Calculated properties

WIrO4 (#65) by r2SCAN (remark: doubtful: it includes the strain energy of another functional's geometry) => formation energy per atom -1.52 eV/atom
ordered Mg0.25Zn0.75O (#156), (11-20) face, d_slab = 8.2 Å by PBE+D3 (remark: doubtful: it includes the strain energy of another functional's geometry) => surface energy per unit area 1.33 J m-2
ordered Zr0.5Ti0.5O2 (#12) by HSE06 => calculated band-gap energy 5.03 eV [experiment: Zr0.5Ti0.5O2 (alloy, Pbcn): band gap 3.65 eV (diffuse reflectance at room temperature)]
cubic SrF2 (Fm-3m), (111) surface, 10.0 Å film by PET-MAD-S 1.6+D3(BJ) (machine-learned potential) => surface energy per unit area 0.55 J m-2 [experiment: surface energy 0.42 J/m² (single crystal, (111) face, cleavage)]
rock salt calcium selenide, (110) face, d_slab = 12.5 Å by rVV10 => CBM depth below vacuum 2.74 eV [experiment: CaSe (Fm-3m): electron affinity 2.32 eV (temperature dependence of conductivity and thermionic emission)]
ordered ZnS0.5Se0.25Te0.25 (#8), (010) face, d_slab = 8.1 Å by PBE => ⟨dNN⟩ 2.365 Å, geometric slab thickness excluding atomic radii 6.950 Å, shortest nearest-neighbor distance 2.283 Å
Mg2SnZnO4 (#107) by PBEsol => atomic volume 11.6 A^3/atom
Co3Ga (P63/mmc), (0001) surface, 6.1 Å film by PBEsol => total magnetic moment per atom 1.10 μ_B/atom
Pr2O3 (P-3m1), (0001) surface, 5.9 Å film by PBEsol (remark: doubtful) => surface energy per unit area 0.92 J m-2
ordered Sn0.375Si0.125Ge0.5 (#215) by PBEsol => K0 59 GPa
BaMg2 (P63/mmc), (10-10) surface, 5.6 Å film by LDA => work function φ 2.68 eV
Ba2BiSb2 (#71), (001) face, d_slab = 10.0 Å by PBE => D(E) averaged from about 0.2 eV below to about 0.2 eV above EF 0.518 states/eV per atom